DFT-r2SCAN run on GaFe₂₂B₆ (No. 216) finished: ρ_calc = 7.45 g/cm^3, decomposition energy (negative if stable) = 44 meV/atom, cohesion energy = 5.04 eV/atom, density of states at the Fermi energy = 0.49 per eV per atom
DFT-r2SCAN run on TiO₂ (No. 12), (001) slab finished: ionization potential (IP) = 6.91 eV; vs experiment: TiO2 (P42/mnm): ionisation energy = 7.36 eV (single crystal, (001) face, photoelectron spectroscopy)
DFT-r2SCAN run on TaScO₄ (No. 119) finished: bulk modulus = 182 GPa
r²SCAN+rVV10, averaged at 300 K run on HgSnB₂O₆ (No. 148) finished: average hole effective mass = 1.92 mₑ
RPBE run on Al₁₅ZrHfPa₃Lu₂₀C₃₂ (No. 8), (001) slab finished: DFT (RPBE) adsorption energy for C* = 2.61 eV
DFT-r2SCAN run on W₃B₄ (No. 115) finished: bulk modulus = 347 GPa
DFT-r2SCAN run on Cu₄₇PdGe₆ (No. 1) finished: net magnetization = 0.00 μ_B/atom
the study of a defect (r²SCAN+rVV10, against HSE06's band edges, with one trapped carrier's self-interaction removed) run on AlInSb₂ (No. 115), Sn on the Sb site (Sn_Sb) finished: ΔH_f of the defect at E_F = E_VBM + E_g/2 in its most favorable growth limit = 0.34 eV
DFT-r2SCAN run on ZnPt₂Ti (No. 59) finished: net magnetization = 0.00 μ_B/atom
DFT-r2SCAN run on Ti₃SiC₂ (No. 194) finished: formation energy = -0.93 eV/atom
DFT-r2SCAN run on GeSi7O16 (P3121) finished: net magnetization = 0.00 μ_B/atom
DFT-r2SCAN run on Nb₆Sr₃Cl₂F₁₈ (No. 164) finished: ρ_calc = 4.32 g/cm^3, decomposition energy (negative if stable) = 33 meV/atom
DFT-r2SCAN run on Zn₄Pt₉Ni₂Mg (No. 47) finished: formation energy = -0.48 eV/atom
DFT-r2SCAN run on SrCaNi (Pnma) finished: formation energy = 0.09 eV/atom
DFT-r2SCAN run on SrTe₂O₇ (No. 74) finished: cell volume per atom = 13.8 Å³ per atom
r²SCAN+U run on TcNiCu₂O₄ (No. 2) finished: cell volume per atom = 11.3 Å³ per atom
DFT-r2SCAN run on Y₄Ca₅Ge₁₀ (No. 38), (001) slab finished: surface energy γ = 0.52 J m-2
r²SCAN+U, at the ground state's structure run on La₃Si₆N₁₁ (No. 100), site: La1 finished: estimated energy separation from the Ce³⁺ 5d state to the conduction band minimum = 0.55 eV
DFT-r2SCAN run on BiHf₆Te (No. 123) finished: bulk modulus = 115 GPa
DFT-r2SCAN run on Ba7MgIr8F48 (P1) (remark: with spin-orbit coupling) finished: decomposition energy (negative if stable) = 31 meV/atom
DFT-r2SCAN run on CdSb₂O₆ (No. 136) finished: net magnetization = 0.00 μ_B/atom
r²SCAN+rVV10 run on pilsenite (Bi₄Te₃) (No. 166) finished: cell volume per atom = 34.6 Å³ per atom; vs experiment: volume = 34.22 Å³/atom (diffraction)
DFT-r2SCAN run on Os₃As₂S₄ (No. 14), elements: metals finished: energy cost of the most favourable interchange of two atoms of different species = 5.88 eV
DFT-r2SCAN run on Hf₁₂BaC₃N₁₂ (No. 12) finished: G-modulus = 76 GPa, Young's modulus = 194 GPa